Calculated properties

compound & space group & system & theory & remark & result & measured \\
\hline
Nb1 W3 & Fm-3m, no. 225 & V(W)^× defect (next to 4 Nb and 4 W), 32-atom cell & DFT (PBEsol) & - & average DOS within approximately ±0.4 eV of the Fermi level 0.553 states/eV per atom & - \\
B1 W1 & - & film with its surfaces parallel to the (100) planes, about 10 Å thick, with Fe for the outermost W & hybrid DFT (HSE06) & - & calculated bandgap 0.00 eV & - \\
HfTiSi4 & Pmma & - & hybrid DFT (HSE06) & - & average DOS within approximately ±0.4 eV of the Fermi level 0.212 states/eV per atom & - \\
Al4 Au3 Ca2 Mg1 & C222, no. 21 & In(Al) defect (site 1 of 3), 1 in 12 & OFR2 & doubtful: it includes the strain energy of another functional's geometry & substitution energy E_sub 0.46 eV & - \\
Ca1 Ni4 Sb2 & P42/mnm, no. 136 & V(Ca)^× defect, 28-atom cell, from the pure elements & SOGGA11 & doubtful: it includes the strain energy of another functional's geometry & defect formation enthalpy ΔHf 1.89 eV & - \\
Al4 Co2 Cu1 Ru1 & R-3m, no. 166 & V(Al)^× defect (next to 4 Co, 3 Cu and 1 Ru), 32-atom cell, from the pure elements & optPBE-vdW & - & defect formation enthalpy ΔHf 2.34 eV & - \\
Re1 S5 Se1 Ta2 & Cm, no. 8 & two-dimensional (2D) nanosheet, 1 layer & rMGGAC & doubtful & vacuum work function 6.14 eV & - \\
In2 Sn1 Te4 & C2/m, no. 12 & - & rev-vdW-DF2 & - & average DOS within approximately ±0.4 eV of the Fermi level 0.356 states/eV per atom & - \\
ZrS2I2 & C2/m & sheet, 4 layers & HISS+SOC & - & calculated bandgap 2.48 eV & - \\
Br6 Li2 Pt1 & P-31m, no. 162 & - & DFT-LDA & - & harmonic average of the effective mass of holes over crystal directions 1.630 m_e & - \\
Al5 Ga1 & P-3m1, no. 164 & Al(Ga)^× defect, 24-atom cell & optB86b-vdW & - & average DOS within approximately ±0.4 eV of the Fermi level 0.408 states/eV per atom & - \\
In1 Ru3 Zr2 & P4/mmm, no. 123 & C(i)^× defect, 24-atom cell & DFT (r2SCAN) & - & largest host-atom relaxation distance 0.209 Å & - \\
Ba2 Pd4 Sc1 Sn3 & P-4m2, no. 115 & - & optB88-vdW & - & average DOS within approximately ±0.4 eV of the Fermi level 0.653 states/eV per atom & - \\
Cu1 Ge1 & P63/mmc, no. 194 & V(Ge)^× defect, 32-atom cell & BEEF-vdW & - & average DOS within approximately ±0.4 eV of the Fermi level 0.335 states/eV per atom & - \\
Hf1 Mg3 Ni4 & P4/mmm, no. 123 & V(Mg)^× defect (next to 1 Hf, 5 Mg and 8 Ni), 32-atom cell & DFT (PBEsol) & - & average DOS within approximately ±0.4 eV of the Fermi level 0.625 states/eV per atom & - \\
Ta4Nb3 & R-3m & neutral Nb vacancy (next to 1 Nb and 7 Ta), 28-atom cell & HSE12s & - & average DOS within approximately ±0.4 eV of the Fermi level 1.070 states/eV per atom & - \\
ScInAlN3 & C2/c & - & DFT (PBEsol) & - & Debye temperature ΘD from the average sound velocity 707.1 K & - \\
As1 N1 Sr2 Zn1 & P21/m, no. 11 & (100)-oriented surface, 19.5 Å film & DFT (PBEsol) & - & electron affinity χ 1.71 eV & - \\
Al3 Ga5 N8 & R3m, no. 160 & - & DFT (PBEsol) & - & calculated largest gap near EF 2.126 eV; calculated energy separation between the highest filled and lowest empty states 2.126 eV & - \\
kesterite AgCuZnSnSe4 & - & - & r²SCANh & doubtful & calculated largest gap near EF 0.758 eV & AgCuZnSnSe4 (alloy, I-4): band gap 1.12 eV (film) \\
Rh8Pd & I4/mmm & (110) surface, 11.4 Å film & rVV10 & doubtful: it includes the strain energy of another functional's geometry & surface energy γ 2.66 J m-2 & - \\
Ge1 O4 Sr2 & I4/mmm, no. 139 & - & rigid-ion Morse (force field) & - & atomic volume 13.1 Å3/atom & - \\
Ag1 Ga1 Zn2 & R3m, no. 160 & (11-20)-oriented surface, 8.7 Å film & DFT (PBEsol) & - & vacuum work function 4.18 eV & - \\
In2 S1 Sn1 & I-42d, no. 122 & (110)-oriented surface, 4.4 Å film & DFT (r2SCAN) & - & surface energy γ 0.31 J m-2 & - \\